DFT results

## ordered chalcopyrite ZnSnP2
AFQMC on cohesion (against r²SCAN) results
change in cohesive energy on going from DFT to auxiliary-field QMC: 0.07 eV per atom

## monoclinic Rb2K(CO3)F in C2, monoclinic
r²SCAN results
magnetic moment per atom: 0.00 Bohr magnetons per atom

## tetragonal Fe-Co-Al compound Fe4CoAl in P4/mmm, tetragonal
r²SCAN results
E_f: -0.13 eV per atom

## Li3Ni5O10 in P1, double counting: following, kelvin: 600
PBEsol+DMFT at 600 K results
spectral weight on magnetic ions normalised to the total at the poorer edge of the DMFT energy gap, assigned 0 if there is no gap or a broad band sets it: 9 %

## (100)-oriented monoclinic Nd-Pd-Au compound Nd2PdAu2 surface in C2/m, monoclinic
r²SCAN results
γ_surf: 1.07 J/m2

## cubic Ba-Hg compound BaHg in Pm-3m, cubic
optB86b-vdW results
calculated density: 8.02 g/cm3
energy above the convex hull of competing phases: -64 meV atom⁻¹
DOS at E_F: 0.69 per eV per atom

## tetragonal lutetium niobium oxide (LuNbO4) in P4/mmm, tetragonal
r²SCAN results
volume: 10.8 Å³/atom

## rhombohedral MgGe(BO3)2 in R-3, rhombohedral
r²SCAN results
calculated density: 4.10 g/cm3
energy above the convex hull of competing phases: -3 meV atom⁻¹
atomization energy per atom: 5.98 eV per atom

## triclinic Zr-V-Fe compound Zr3V4Fe2 in P-1, triclinic
r²SCAN results
largest atomic magnetic moment: 2.33 μB
μ_0M: 0.02 T
absolute DOS spin polarization at E_F: 33 %

## orthorhombic Mn-Co-Al compound MnCoAl5 in Cmcm, orthorhombic
r²SCAN results
magnetic moment per atom: 0.00 Bohr magnetons per atom

## Nb5N6 in P63/mcm
r²SCAN results
computed band gap E_g: 0.00 eV

## (010)-oriented monoclinic Ba2P7I surface in P21/m, monoclinic
r²SCAN results
γ_surf: 0.28 J/m2

## (110)-oriented monoclinic C12TeF10 surface in P21, monoclinic
r²SCAN+D4 results
γ_surf: 0.11 J/m2

## orthorhombic magnesium molybdenum nitride (Mg3MoN4) in Pmn21, orthorhombic
an optimally tuned hybrid (PBE-based) results
tuned short-range Hartree–Fock exchange fraction: 18.1 %
spread of the Wannier function used for tuning: 1.67 Å²

## rhombohedral cesium silver aluminum fluoride (Cs2AgAlF6) in R-3m, rhombohedral
r²SCAN results
E_f: -3.06 eV per atom

## half-Heusler ZrIrSb
the relaxation of a second structure type (r²SCAN) results
ΔE_g (DFT, original → PbFCl-type structure): -1.67 eV
change in volume ΔV/V_0 upon adopting the PbFCl prototype structure: -7.7 %

## monoclinic lithium nickel iron oxide (Li5Ni2Fe5O12) in C2, monoclinic
r²SCAN results
volume: 8.9 Å³/atom

## monoclinic lanthanum cobalt oxide (LaCoO3) in C2/c, monoclinic, (1-11) surface
r²SCAN results
γ_surf: 1.27 J/m2

## tetragonal ordered ZnSn0.5Ge0.5P2 in I-4, tetragonal
r²SCAN results
magnetic moment per atom: 0.00 Bohr magnetons per atom

## monoclinic TeSe2 in C2, monoclinic
HSE06 results
computed band gap E_g: 1.17 eV

## monoclinic magnesium zinc telluride (MgZn2Te3) in Cc, monoclinic
r²SCAN results
shear modulus G: 20 GPa
elastic modulus (E): 52 GPa

## Mn3SiC in R-3m
r²SCAN results
volume: 12.1 Å³/atom

## tetragonal Ta-Ga compound Ta3Ga2 in P4/mbm, tetragonal
r²SCAN results
calculated density: 13.80 g/cm3
energy above the convex hull of competing phases: -40 meV atom⁻¹
atomization energy per atom: 6.23 eV per atom
DOS at E_F: 0.29 per eV per atom

## (2-1-11)-oriented trigonal Rh-Pt compound Rh7Pt2 surface in P-31m, trigonal
r²SCAN results
γ_surf: 2.12 J/m2

## triclinic CaFeO(AsO4) in P-1, triclinic
r²SCAN+U results
phonon frequency with the largest IR intensity: 649 cm^-1
IR intensity of the strongest mode: 1872 km/mol per formula unit
total IR intensity per unit volume: 67.30 km/mol per Å³
fraction of the total IR intensity in the strongest line: 29 %
highest zone-centre vibrational wavenumber excluding the longitudinal-optical (LO) shift: 860 cm^-1

## orthorhombic Ni-Rh compound Ni3Rh13 in Amm2, orthorhombic
r²SCAN results
magnetic moment per atom: 0.00 Bohr magnetons per atom

## Ti2Co in Fd-3m
r²SCAN results
largest atomic magnetic moment: 0.83 μB
μ_0M: 0.00 T
absolute DOS spin polarization at E_F: 0.00 %
E(lowest non-FM order) − E(FM): -14 meV per magnetic atom

## KMgBr3 in Pnma
r²SCAN results
computed band gap E_g: 4.70 eV

## orthorhombic potassium indium selenide (KInSe2) in Fdd2, orthorhombic
HSE06 results
E_f: -1.02 eV per atom

## monoclinic Al3BN4 in Cm, monoclinic
AFQMC on cohesion (against r²SCAN) results
change in cohesive energy on going from DFT to auxiliary-field QMC: 0.01 eV per atom

## BaPuO3 in Pnma
r²SCAN results
volume: 16.9 Å³/atom
measured: volume 16.84 Å³/atom (diffraction)

## hexagonal lanthanum nickel aluminum sulfide (La3NiAlS7) in P63, hexagonal
r²SCAN results
computed band gap E_g: 1.68 eV